{"compound": "CaTe₂", "space_group": "Pnnm", "method": "r2SCAN+rVV10", "density [g/cm³]": 4.49, "energy above competing phases [meV/atom]": 129, "cohesive energy [eV/atom]": 3.56}
{"compound": "Pb₂Ti₃Zr₃B", "space_group": "P6̄2m", "method": "r²SCAN", "density [g/cm³]": 8.02, "energy above competing phases [meV/atom]": 10, "cohesive energy [eV/atom]": 5.19, "states at Fermi level [per eV per atom]": 0.35}
{"compound": "orthorhombic palladium disulfide", "measured": "formation enthalpy -81 kJ/mol (298 K, thermochemical tables)", "method": "rev-vdW-DF2", "formation energy [eV per atom]": -0.32}
{"compound": "Co₁₃Fe₂", "space_group": "P1̄", "method": "r²SCAN", "energy of the cheapest swap of two unlike atoms [eV]": -0.07}
{"compound": "Pd₃V", "space_group": "Pm3̄m", "method": "r²SCAN", "formation energy [eV per atom]": -0.27}
{"compound": "AlPt₄Te₄Br₃", "space_group": "P3̄m1", "method": "r2SCAN+rVV10", "formation energy [eV per atom]": -0.48}
{"compound": "Sc₃Ge₆SbTe₁₂", "space_group": "P1̄", "method": "r2SCAN+rVV10", "shear modulus [GPa]": 27, "Young's modulus [GPa]": 66}
{"compound": "NaLu6Pt7", "space_group": "R-3", "system": "(14-50) surface", "method": "r²SCAN", "work function [eV]": 3.46}
{"compound": "TaRuO₅", "space_group": "P2₁/c", "system": "neutral vacancy on the oxygen sublattice", "method": "r²SCAN", "change of the net moment by a vacancy [μB]": 0.56}
{"compound": "Sr3Hf2Ta2N8", "space_group": "C2/m", "method": "r²SCAN", "magnetic moment [μB per atom]": 0.00}
{"compound": "copper monotelluride", "space_group": "P3̄m1", "measured": "CuTe (Pmmn): volume 22.45 Å³/atom (diffraction)", "method": "r2SCAN+D4", "volume [Å³ per atom]": 23.6}
{"compound": "Ga₂Sc₂MgO₇(101̄0)", "space_group": "P6₃mc", "method": "r²SCAN", "ionization energy [eV]": 5.74}
{"compound": "Zn₁₇Zr₃(211)", "space_group": "Im3̄", "method": "r²SCAN", "surface energy [J/m²]": 1.34}
{"compound": "TiSi2-type titanium digermanide", "method": "r²SCAN", "bulk modulus [GPa]": 122}
{"compound": "Al₁₇Co₄Ba₃(010)", "space_group": "Cmmm", "system": "spin-paired calculation", "method": "r²SCAN", "surface energy [J/m²]": 0.74}
{"compound": "Ga₄ScY", "space_group": "Imm2", "method": "r²SCAN", "volume [Å³ per atom]": 18.9}
{"compound": "osbornite (titanium nitride)", "measured": "bulk modulus 318 GPa (rock-salt)", "method": "r²SCAN", "bulk modulus [GPa]": 297}
{"compound": "MoNbTi(0001)", "space_group": "P3m1", "method": "GGA-PBEsol", "surface energy [J/m²]": 2.51}
{"compound": "Zn4CrON4", "space_group": "I-4", "method": "HSE06", "calculated least direct gap [eV]": 2.53}
{"compound": "Nd₃PbSb₄Se₄S₈(101)", "space_group": "P1", "method": "r2SCAN+rVV10", "surface energy [J/m²]": 0.40}
{"compound": "Ta₆Fe₂Ba₃O₂₁", "space_group": "C2/c", "method": "r2SCAN+U", "largest atomic moment [μB]": 3.94, "magnetisation [T]": 0.00, "lead of parallel spins over the best other order [meV per magnetic atom]": -4}
{"compound": "InLiI₃", "space_group": "R3̄", "method": "optB88-vdW, with faces that a learned potential relaxed and DFT didn't", "formation energy of a 5 nm particle, from slabs that a learned potential relaxed and DFT didn't [eV per atom]": -0.736}
{"compound": "BiSeI", "space_group": "P321", "method": "rev-vdW-DF2", "barrier to sliding [meV/Å²]": 0.33, "barrier to sliding, at the harder gap if there are two [meV/Å²]": 0.66}
{"compound": "scheelite-type barium molybdate", "space_group": "I4₁/a", "measured": "optical gap 4.5 eV (scheelite, powder, ball-milled 5 h at 500 rpm, crystallite size 24 nm, UV-Vis absorption)", "method": "r2SCANh", "calculated band gap [eV]": 5.44}
{"compound": "Zn4TeO7", "space_group": "F-43m", "system": "(100) surface", "method": "r²SCAN", "remark": "may be polar", "surface energy [J/m²]": 0.81}
{"compound": "K₃Ba₇₀B₂₄O₇₂P₂₃", "space_group": "P3̄", "method": "HSE06", "calculated band gap [eV]": 1.75}
{"compound": "C₁₂As₄N₁₂F₃₁I", "space_group": "P1", "method": "rev-vdW-DF2", "magnetic moment [μB per atom]": 0.00}
{"compound": "CdAg₂Si₂P₄(110)", "space_group": "I4̄", "method": "r2SCAN+rVV10", "surface energy [J/m²]": 0.54}
{"compound": "Pt₂NiB", "space_group": "Pnma", "method": "r²SCAN", "formation energy [eV per atom]": -0.17}
{"compound": "AlGa₂Ni₂(011̄2)", "space_group": "P3̄m1", "system": "spin-paired calculation", "method": "GGA-PBEsol", "work function [eV]": 4.79}
{"compound": "Ni₁₅Sc₆Si₇", "space_group": "R3̄m", "method": "r²SCAN", "volume [Å³ per atom]": 13.2}
{"compound": "gallium telluride", "space_group": "R3m", "measured": "GaTe (C2/m): volume 29.94 Å³/atom (diffraction)", "method": "r²SCAN", "volume [Å³ per atom]": 31.9}